First-principles data

Crystal, Space group, System, Theory, Average volume per atom [Å³ per atom], experimental value
Ag4SnSb, C2/m, -, PET-OMAD-S (machine-learned potential), 20, -
Ir2Zr2Ca, I4/mmm, "(001) biaxial strain, ε = +3%", PET-OMAD-S (machine-learned potential), 22, -
InAgTe2, I-42m, -, PET-MAD-S 1.6+D3(BJ) (machine-learned potential), 33, InAgTe2 (I-42d): volume 33.02 Å³/atom (diffraction)
CdKCl2Br, P4/mmm, -, DFT-PBEsol, 29, -
ZrSc2N3, Immm, -, BEEF-vdW, 12, -
CuAu2SbSe4, I-42m, at 1.5 GPa, MACE-MPA-0 (machine-learned potential), 26, -
GaIn3PSb3, Pm, -, DFT (LDA), 30, -
InAlWO6, P-31c, +2% biaxial strain in the (0001) plane, SCAN+rVV10, 11, -
Zn2BeCdS4, P3m1, -, r2SCAN+D3(BJ), 19, -
K2TeCl4I2, I4/m, -, r2SCAN-L, 34, -
Cs2SeI4, I4/mmm, -3% biaxial strain in the (001) plane, DFT-PBEsol, 48, -
Ta3C2, R-3c, -, SCAN+rVV10, 13, -
MnPt, P4/mmm, -, PET-OMat-S (machine-learned potential), 15, volume 13.79 Å³/atom (diffraction)
PdSr2, I4/mcm, -, PET-MAD-S 1.6 (machine-learned potential), 33, -
W5AlTa4, P4/mmm, "(001) biaxial strain, ε = +0.5%", DFT-PBEsol, 16, -
HgCdZnO3, P1, -, DFT (r2SCAN), 15, -